First-principles data

With PET-OMAD-S (machine-learned potential), we obtain for HfRu2TiO8 [Cmm2] a B0 of 239 GPa.

Experiment gives MgH2 (P42/mnm) at ambient pressure a volume of 10.27 Å³/atom (diffraction). With PET-OMAD-S (machine-learned potential), we obtain for tetragonal MgH2 (pressurized to 3 GPa) a volume of 9 Å^3/atom.

Calculations on RbAu2PTe4 [I222] with HISS+SOC (remark: without LO-TO splitting) yield a top zone-centre optical mode of 385 cm⁻¹.

With HISS, we obtain for ordered Ba0.25Sr0.75O [Pm-3m] ((001) plane strained biaxially by -1%) a volume of 18 Å^3/atom.

With GGA-PBEsol, we obtain for Ca2MgS3 [Cc] (cell parameters taken from Ca2MgSe3) a calculated minimum direct band gap of 2.997 eV.

With HSE, we obtain for LiSrSb [P4/nmm] a calculated minimum direct band gap of 1.271 eV.

Calculations on GaAlB2N4 [R3m] with mBJ yield a hole effective mass (harmonic mean over directions) of 0.730 mₑ.

Calculations on SrMgZnIn2 [I-4m2] with PBEsol+D3(BJ) yield a calculated Eg of 0.0 eV.